Calculated properties

* Ni3In2Se2 (space group R-3m), -2.25% biaxial strain in the (11-20) plane: DFT (r2SCAN) volume 16.8 Å³ per atom
* Mg2Sc3AlO8 (space group R-3m): PET-MAD-S 1.6 (machine-learned potential) volume 11.3 Å³ per atom
* Sr2LaYAg2Se6 (space group Cm): r²SCAN-L (remark: doubtful: it includes the strain energy of another functional's geometry) formation enthalpy -1.67 eV/atom
* lanthanum nitride (LaN$_{2}$) (space group C2/c): DFT (r2SCAN) volume 14.7 Å³ per atom
* N1 O3 Tl1 (space group R3m): DFT (PBEsol) (remark: doubtful) volume 16.8 Å³ per atom [observed: N1 O3 Tl1 (Pnma): volume = 15.61 Å³/atom (300 K, diffraction)]
* Lu-Cu-Au compound Lu$_{2}$CuAu (space group Fm$\bar{3}$m): vdW-DF-C09 average DOS within approximately ±0.2 eV of the Fermi level 0.482 states/eV per atom, average band velocity magnitude at E$_{F}$ 5.056 10⁵ m/s
* As2 Cd2 Ge2 P2 Pb1 Sn1 (space group P1): r²SCAN+SOC formation enthalpy -0.03 eV/atom
* cesium lithium zinc selenide (CsLiZnSe$_{2}$) (space group I$\bar{4}$m2), on the lattice of CsLiZnS2: r²SCAN+D3(BJ) softest optical mode frequency at q = 0 (negative if unstable) 84.34 cm^-1, average ε$_{∞}$ 5.031, mean long-wavelength refractive index 2.243, linear birefringence (e-ray index minus o-ray index) -0.100
* ZrAuGe2 (space group P4/nmm), on the lattice of ZrCuGe2: hybrid DFT (HSE06) calculated E$_{gap}$ 0.00 eV
* CoB (space group Pnma), +1.5% shear strain between [001] and [010]: hybrid DFT (HSE06) softest optical mode frequency at q = 0 (negative if unstable) 193.5 cm^-1
* Co-Ni compound Co$_{3}$Ni (space group Pm$\bar{3}$m), at 6 GPa: revTPSS average DOS within approximately ±0.2 eV of the Fermi level 0.992 states/eV per atom, spin polarization around the Fermi energy -70.67 %, largest local magnetic moment (spin contribution) 1.668 μB
* Ga2AlPAs2 (space group P3m1): DFT (PBEsol) B$_{0}$ 75 GPa
* RbLi2Sb (space group R-3m): MN15-L conduction-band effective mass 0.26 m0
* Be1 P1 Pb2 Sb3 Zn1 (space group P1): DFT (r2SCAN) average DOS within approximately ±0.2 eV of the Fermi level 0.097 states/eV per atom
* O6 Pb1 Ra1 Te1 (space group P312): r²SCAN+rVV10 volume 17.1 Å³ per atom
* Ta-Sc-Ru compound TaSc$_{2}$Ru$_{3}$ (space group P4/mmm): PBEsol+DMFT largest persistent d-electron local moment in the paramagnet 0.057 μB, largest instantaneous d-electron local moment 1.461 μB, ratio of the quasiparticle effective mass to the band mass 1.063
* Ge1 Si2 (space group P$\bar{3}$m1), +1.5% biaxial strain in the (0001) plane: hybrid DFT (HSE06) calculated E$_{g}$ (direct) 1.550 eV
* hafnium zirconium silicide (HfZrSi) (space group P4/nmm), on the lattice of HfTiSi: DFT (PBEsol) average DOS within approximately ±0.2 eV of the Fermi level 0.443 states/eV per atom
* YSc2InN4 (space group Cmmm), +0.5% biaxial strain in the (001) plane: WC strain energy 0.617 meV per atom, mean biaxial stress (tension positive) 1.993 GPa
* titanium palladium germanide (TiPdGe) (space group P$\bar{6}$2m), +1% uniaxial strain along [11-20]: hybrid DFT (HSE06) average DOS within approximately ±0.2 eV of the Fermi level 0.209 states/eV per atom, strain energy 0.783 meV per atom, uniaxial stress σ (positive in tension) 1.635 GPa
* Y-Li-Sn compound Y$_{2}$LiSn (space group P4/mmm): revTPSS average DOS within approximately ±0.2 eV of the Fermi level 0.811 states/eV per atom, average band velocity magnitude at E$_{F}$ 3.109 10⁵ m/s
* O4 P1 Ti1 (space group Cmcm): DFT (PBEsol) (remark: doubtful) average DOS within approximately ±0.4 eV of the Fermi level 0.323 states/eV per atom
* Pb2Si3C4Ge (space group R3m), at 6 GPa: OFR2 volume 14.7 Å³ per atom
* cadmium mercury sulfide (Cd$_{2}$HgS$_{3}$) (space group P6$_{3}$mc): r²SCANh calculated E$_{gap}$ 1.39 eV